| crystal | symmetry | case | theory | remark | magnetization M [μ_B/atom] | measured |
|---|---|---|---|---|---|---|
| HfMnGa2 | Cmmm | - | AM05 | - | 0.6 | - |
| V3C2F | P-4m2 | - | r2SCAN meta-GGA | - | 0.5 | - |
| FeCoPtNi | Pmmm | external pressure of 3 GPa | DFT (PBE) | - | 1.4 | Fe0.25Co0.25Ni0.25Pt0.25 (alloy, Fm-3m) at ambient pressure: saturation moment per atom = 1.464 μB (magnetization isotherm at 50 K) |
| InMnO3 | P63/mmc | under biaxial strain of -1.6% in the (0001) plane | PBE+U | not the ground state | 0.8 | - |
| VSnS4 | P2/m | uniaxial [001] strain of +1.6%, laterally clamped | DFT-LDA | - | 0.1 | - |
| RbLaCrO4 | Pbcm | - | PBE+U | - | 0.0 | - |
| Eu4PdGa12 | Im-3m | - | PBE+U | - | 0.0 | - |
| FeGa2Te4 | P-42m | external pressure of 1.5 GPa | DFT (PBEsol) | - | 0.0 | - |
| Rh2Co3Cu3Al8 | Pmm2 | under +3.38% shear between [100] and [010] | DFT (PBEsol) | - | 0.0 | - |
| Sr2RuNbO6 | C2/m | +1% [010] uniaxial strain | DFT (PBEsol) | - | 0.1 | - |
| Co4Ag | C2 | - | DFT (PBEsol) | - | 1.3 | - |
| CoPt3Ni2 | P2/m | - | DFT (PBE) | - | 0.7 | - |